Computed values

CrBr2 (C2/m), sheet, 4 layers
functional: HSE06 hybrid DFT
remark: not the ground state; doubtful: the step to a band edge, which was taken from another method's bands, may not hold here
calculated band-gap energy: 2.7 eV

BiSb3Te6, isolated sheet
functional: HSE06@PBE
calculated band-gap energy: 1.1 eV

3C-SiC(110) surface, H-passivated thin film, t = 15.5 Å
functional: PBEsol+D3
calculated band-gap energy: 1.6 eV
experiment: bulk SiC (3C, F-43m): band gap 2.39 eV

A-type Y2O3(0001) surface (P-3m1), 17.7 Å thick film
functional: HSE06@PBE
calculated band-gap energy: 5.8 eV
experiment: bulk Y2O3 (bixbyite, Ia-3): band gap 5.5 eV

monoclinic SnCu2S3(010) surface, 5.8 Å thick film
functional: DFT (PBE)
remark: doubtful: the gap is so narrow that the bands may be crossed or inverted
calculated band-gap energy: 0.1 eV

ordered PbSe0.6Te0.4(110) surface (C2/m), 8.3 Å thick film
functional: DFT (PBEsol)
calculated band-gap energy: 0.9 eV

InS (P63/mmc), sheet, 4 layers
functional: HSE06 hybrid DFT
calculated band-gap energy: 1.9 eV
experiment: bulk InS (β, orthorhombic, Pnnm): band gap 2.07 eV (indirect)

Nb2CTe (Imm2), (100) surface, 4.8 Å film
functional: DFT (PBE)
calculated band-gap energy: 0.0 eV

HfCaO2F2(11-20) surface (R3m), 5.5 Å thick film
functional: DFT-LDA
calculated band-gap energy: 4.4 eV

ordered Zr0.25Ti1.75N(010) surface (Amm2), 3.5 Å thick film
functional: r2SCAN meta-GGA
calculated band-gap energy: 0.0 eV

SnSb2Te4 (R-3m), isolated sheet, 1L nanosheet
functional: rev-vdW-DF2
calculated band-gap energy: 0.6 eV

Cd2SnPb2S5 (R3m)
functional: HSE03
calculated band-gap energy: 1.0 eV

beta-Si3N4 (P63/m), (0001) surface, 4.4 Å film
functional: PBE0@PBE
calculated band-gap energy: 3.4 eV
experiment: bulk Si3N4 (amorphous): band gap 5.0 eV (approximate value)

3R-WS2 (R3m), isolated sheet, 2 ML
functional: HSE06@PBE
calculated band-gap energy: 2.0 eV
experiment: WS2 (R3m): optical gap 2.12 eV (nanostructure, 1 layer, 12 K, reflection contrast)

NbTaAsP(010) surface (Pc), 14.5 Å thick film
functional: optB88-vdW
calculated band-gap energy: 0.0 eV

Li2ScBiS4 (C2/m), (010) surface, 9.5 Å film
functional: SCAN
calculated band-gap energy: 1.4 eV